{"formula": "CoFeTiSi", "sg": "F-43m, no. 216", "measured": "saturation moment per atom 0.3108 μB (magnetometry)", "xc": "r2SCAN", "net magnetic moment μ [μ_B/atom]": 0.00}
{"formula": "Zr3LiTe6", "sg": "P-31m, no. 162", "xc": "G0W0 from r²SCAN", "G0W0 band narrowing at the Fermi level (r2SCAN starting point) [%]": -6, "occupied bandwidth from G₀W₀ on top of r²SCAN [eV]": 5.48, "quasiparticle residue Z_F at the Fermi surface in G₀W₀ starting from r2SCAN": 0.66}
{"formula": "ZnSrSb2", "sg": "Pnma, no. 62", "xc": "r²SCAN, with independent particles", "extinction coefficient κ of the film at a wavelength of 365 nm": 2.65, "thin-film refractive index (n) at λ = 365 nm": 3.00}
{"formula": "LaY3Sc4O12", "sg": "Pm", "xc": "r2SCAN", "average sound velocity v_m [km/s]": 4.58, "maximum sound velocity over all directions [km/s]": 7.93, "minimum sound velocity over all directions [km/s]": 3.80, "polycrystalline acoustic impedance [MRayl]": 38.8, "Cahill minimum thermal conductivity κ_min at 300 K [W/(m K)]": 1.28}